Task: estimate the rVV10 result for B2 YIr (remark: doubtful: the k-mesh, or the interpolation on it, may be too coarse).
Answer: electronic density of states near the Fermi level (within about 0.2 eV) 0.268 states/eV per atom and mean Fermi velocity ⟨vF⟩ 2.285 10⁵ m/s

Task: estimate the PBEsol result for rock-salt NiO (remark: not the ground state).
Answer: electronic density of states near the Fermi level (within about 0.2 eV) 0.929 states/eV per atom, isotropic shear modulus μ (Hill approximation) 53.63 GPa, Hill-averaged Young's modulus 146.2 GPa, C11 261.3 GPa, C12 135.7 GPa and C44 48.26 GPa
Experiment gives it a shear modulus of 84 GPa (298 K, fully dense), a Young's modulus of 220 GPa (298 K, fully dense), a C11 of 270 GPa, a C12 of 125 GPa (NaCl-type, 296 K) and a C44 of 105 GPa.

Q: What does r²SCAN give for SnSiGe2 in R3m?
A: The electronic density of states near the Fermi level (within about 0.2 eV) is 0.020 states/eV per atom.

Q: What does WC give for B2 RhAl in Pm-3m?
A: The electronic density of states near the Fermi level (within about 0.2 eV) is 0.257 states/eV per atom and the mean Fermi velocity ⟨vF⟩ is 5.819 10⁵ m/s.